First-principles data

compound	symmetry	case	theory	remark	result	expt.
Cs2I6Zr (111)	Fm-3m	thickness t = 6.7 Å	TPSS	-	IP 5.8 eV	-
scheelite-type CaMoO4 (001)	I4_1/a	thickness t = 8.5 Å	DFT-PBE	-	electron affinity 3.9 eV	-
C	Fd-3m	neutral interstitial C (C_i), 32-atom cell, chemical potentials of the pure elements	DFT-PBE	-	defect formation enthalpy ΔHf 11.3 eV	-
alpha-GeTe	R3m	under +1.6% of biaxial strain in the (0001) plane	DFT-PBEsol	-	cell parameter a 4.230 Å; unit-cell parameter c 10.28 Å	unstrained GeTe (rhombohedral distorted rocksalt, R3m): a = 4.165, c = 10.67 Å (309 K, hexagonal setting, neutron powder diffraction)
MgO4Zn3 (11-20)	R3m	thickness t = 6.5 Å	HSEsol	-	IP 7.0 eV	-
Ga2S6Se3Te9Zn16	P1	middle pair	DFT-r2SCAN	doubtful: it includes the strain energy of another functional's geometry	pair interaction energy (negative = attractive) -0.397 eV	-
Ga2SSe	R3m	2D sheet, 2-layer-thick film	PBEsol+D3(BJ)	doubtful	IP 5.4 eV	-
CoRu3 (001)	C2/m	thickness t = 9.1 Å	DFT-r2SCAN	doubtful: it includes the strain energy of another functional's geometry	surface formation energy 2.8 J/m²	-
lonsdaleite Si	-	-	WC	-	K0 91 GPa	Si (cubic diamond, Fd-3m): bulk modulus = 98 GPa (298 K)
MgO2Zn	-	(110)-cut slab, ~8 Å thick ({100} of the parent cubic lattice), outermost Zn replaced by Sn	DFT (LDA)	-	IP 4.8 eV	-
Hf3SSe7Ta	Cm	2D sheet, 1L	PBE+D3(BJ)	-	formation enthalpy -1.1 eV atom⁻¹	-
BiSbSe2Te	R3m	2D sheet, 3-layer-thick film	r2SCAN+rVV10	-	electron affinity 4.7 eV	-
BMn	-	(001)-cut slab, thickness ~8 Å, Co replacing the outermost Mn atoms	revPBE	-	magnetic moment 0.8 Bohr magnetons per atom	-
AsCa3Hg3P2	P-62m	-	PBE+D3(BJ)	doubtful: it includes the strain energy of another functional's geometry	formation enthalpy -0.6 eV atom⁻¹	-
N3NbTaV	P3m1	C atom occupying a N lattice site (C_N) (next to 3 Ta and 3 V), substitution level 1/12	DFT (LDA)	-	cell parameter a 2.866 Å; unit-cell parameter c 8.296 Å; mean dopant–neighbour distance over the 6 closest atoms 2.141 Å; ΔV_atom/V_atom 0.408 %	-
stishovite (SiO2)	P42/mnm	(001) surface, 12.1 Å film	DFT-r2SCAN	-	surface formation energy 2.9 J/m²	SiO2 (amorphous): mean surface energy = 0.27 J/m² (surface enthalpy)
ScAlN2	Pmmn	(010) surface, 8.7 Å film	DFT-HSE06	-	IP 4.6 eV	-
corundum-type In2O3	R-3c	(10-11) surface, 9.1 Å film	DFT-PBEsol	-	calculated minimum direct band gap 0.982 eV	bulk In2O3 (cubic, Ia-3): band gap = 2.8 eV
sudburyite (PdSb)	-	(11-20) facet, thickness t = 8.2 Å	revPBE	doubtful: it includes the strain energy of another functional's geometry	surface formation energy 0.7 J/m²	-
Au4In7Sb	Amm2	-	vdW-DF-cx	-	N(E) within ~0.4 eV of EF 0.347 states/eV per atom	-
Sr3HfTi2O9	P-3m1	-	SevenNet-l3i5 (machine-learned potential)	-	Hill shear modulus 95.07 GPa; isotropic Young's modulus in the Voigt–Reuss–Hill (VRH) scheme 238.7 GPa; single-crystal elastic constant C11 287.6 GPa; single-crystal elastic constant C12 100.1 GPa; single-crystal elastic constant C13 103.4 GPa; single-crystal elastic constant C33 273.8 GPa	-
AlN	F-43m	(110) surface, 6.2 Å film	PBE+D3	-	surface formation energy 2.7 J/m²	-
GeMg2O6Si	R3	Ga atom occupying a Si lattice site (Ga_Si), substitution level 1/4	DFT-PBE	-	cell spin magnetic moment 1 Bohr magnetons; highest spin moment of any atom 0.076 Bohr magnetons	-
IrPdSi4Ti2	Pm	-	LAK	-	N(E) within ~0.4 eV of EF 0.491 states/eV per atom	-